First-principles data

Calculations on orthorhombic SnGeO₄ (Cmmm) with HSE06@PBE yield a theoretical band-gap energy of 2.78 eV.
With PBEsol, we obtain for trigonal magnesium germanium nitride (P3m1) an enthalpy of formation of -0.45 eV per atom.
Calculations on orthorhombic TaSrNO₂(010) surface (Pmc2₁) (5.7 Å film) with r2SCAN yield an E_vac − E_CBM of 0.69 eV.
With r2SCAN, we obtain for a two-dimensional structure of orthorhombic CrBiS₂Br₂ (Pmm2) (1 layer) (remark: doubtful) an E_vac − E_CBM of 6.52 eV.
Calculations on monoclinic Al₃InAs₄(010) surface (Cm) (4.1 Å film) with PBEsol yield an average nearest-neighbor distance of 2.429 Å, a distance between the top and bottom atomic planes of the slab of 2.700 Å and a smallest interatomic separation of 2.399 Å.
Calculations on orthorhombic NiPdGeSi(110) surface (Pmm2) (7.0 Å film) with r2SCAN yield a WF of 4.81 eV.
With PBEsol, we obtain for tetragonal Si₂CGe(100) surface (P-4m2) (12.2 Å film) a surface energy per unit area of 0.62 J/m2.
Calculations on an indium atom occupying a silicon lattice site in 3C-silicon carbide (1 in 27) with LDA yield a lattice parameter along the a axis of 4.365 Å, an average bond length at the dopant site (4 nearest neighbors) of 2.106 Å and a relative change in mean atomic volume of 1.767 %.
Calculations on orthorhombic TiSiGe(110) surface (F222) (8.5 Å film) with r2SCAN yield a mean density of states in a window of roughly ±0.2 eV centred on E_F of 0.516 states/eV per atom.
With LDA, we obtain for orthorhombic Ni₂CoMn (Pmmm) (remark: not the ground state; doubtful) a mean density of states in a window of roughly ±0.2 eV centred on E_F of 1.582 states/eV per atom.
With r2SCAN, we obtain for trigonal Pb₃Si₂C₃ (P3m1) a mean density of states in a window of roughly ±0.2 eV centred on E_F of 0.179 states/eV per atom.
Calculations on the (001) surface of ZrOSe (P213) (8.7 Å film) with PBE yield an ionization energy of 4.61 eV.
Calculations on a two-dimensional structure of monoclinic Ge₄SSeTe₂ (Pm) (1 layer) with rev-vdW-DF2 yield an E_vac − E_CBM of 3.87 eV.
Calculations on the (11-20) surface of Li2HfF6 (P-31m) (5.0 Å film) with WC yield an E_vac − E_CBM of 1.71 eV.
In the lab, the (10-10) surface of ZnO (P63mc) shows an ionisation energy of 7.82 eV ((10-10) face). Calculations on wurtzite zinc oxide(10-10) surface (5.6 Å film) with PBE+D3 yield an ionization energy of 6.03 eV.
Calculations on a neutral antimony vacancy (site 2 of 3) in a sheet of BiSb₃Te₆ (20-atom cell) with LDA yield a thickness d from the bottommost to the topmost atom of 7.356 Å, an average outward breathing displacement of the defect's nearest neighbours of -0.178 Å and a largest host-atom relaxation distance of 0.361 Å.
With RPBE, we obtain for a neutral carbon interstitial in trigonal TiHf₂C₃ (P-3m1) (24-atom cell) a mean density of states in a window of roughly ±0.4 eV centred on E_F of 0.192 states/eV per atom.
Calculations on Pt2GeSi (P21/m) with PET-OMat-S (machine-learned potential) yield a Voigt–Reuss–Hill shear modulus of 50.19 GPa and a Hill Young's modulus E_H of 135.8 GPa.
With LDA, we obtain for a neutral tin vacancy (site 2 of 3) in triclinic Sn₃Si₅Ge₈ (P1) (32-atom cell) a theoretical energy gap between occupied and unoccupied states of 0.000 eV.
Calculations on triclinic PbSnAl₂Y₄Si₄ (P-1) with PBEsol yield a theoretical band-gap energy of 0.00 eV.
With PBE+D3(BJ), we obtain for monoclinic In₈Te₂Se₅S (Pm) an enthalpy of formation of -0.43 eV per atom.
With PBEsol, we obtain for a neutral molybdenum vacancy in hexagonal MoHfN₂ (P-6m2) (32-atom cell) an average outward breathing displacement of the defect's nearest neighbours of 0.191 Å and a largest host-atom relaxation distance of 0.345 Å.
Calculations on orthorhombic Sc₃Y₂N₅ (Immm) with LDA yield an enthalpy of formation of -2.43 eV per atom.
Calculations on the (010) surface of La4S5O (Cm) (8.6 Å film) with MACE-MPA-0 (machine-learned potential) yield a surface energy per unit area of 0.60 J/m2.